First-principles data

PBE gives Al$_6$Fe$_5$VLu in Imm2, no. 44 a largest spin moment on one atom of 1.940 μB. PBEsol predicts that TaVO$_4$ in I-4m2, no. 119 (alternating spin-up and spin-down (101) planes) has a largest spin moment on one atom of 1.626 μB and an energy relative to the ferromagnetic start of 58.60 meV per V atom. LDA predicts that rhombohedral CrCl3 in R-3 has a largest spin moment on one atom of 3.155 μB. In the lab, it shows an ordered moment of 2.86 μB (single crystal, for Cr, 5.5 K, single-crystal neutron diffraction). rev-vdW-DF2 predicts that In$_2$MoRbF$_6$ in Fm-3m, no. 225 has a largest spin moment on one atom of 2.560 μB. LDA (VWN) predicts that 1T-vanadium dichloride (remark: not the ground state) has a largest spin moment on one atom of 2.562 μB. PBE gives Ni$_2$SrSi$_4$ in Fddd, no. 70 a largest spin moment on one atom of 0.000 μB. HSE03 predicts that GeVN$_2$F$_2$ in Pm, no. 6 has a largest spin moment on one atom of 0.845 μB. r²SCAN gives Ni$_3$NaF$_7$ in Imma, no. 74 a largest spin moment on one atom of 1.770 μB. PBE0 gives V$_2$ZnP$_4$O$_{14}$ in P-1, no. 2 a largest spin moment on one atom of 1.887 μB. PBE+U predicts that Eu5Ru3Al2 in I213 has a largest spin moment on one atom of 6.780 μB. RPBE gives CrRb$_3$F$_6$ in I4/mmm, no. 139 a largest spin moment on one atom of 2.811 μB. r²SCAN predicts that La2FeAlO6 in P4/mmm has a largest spin moment on one atom of 4.129 μB.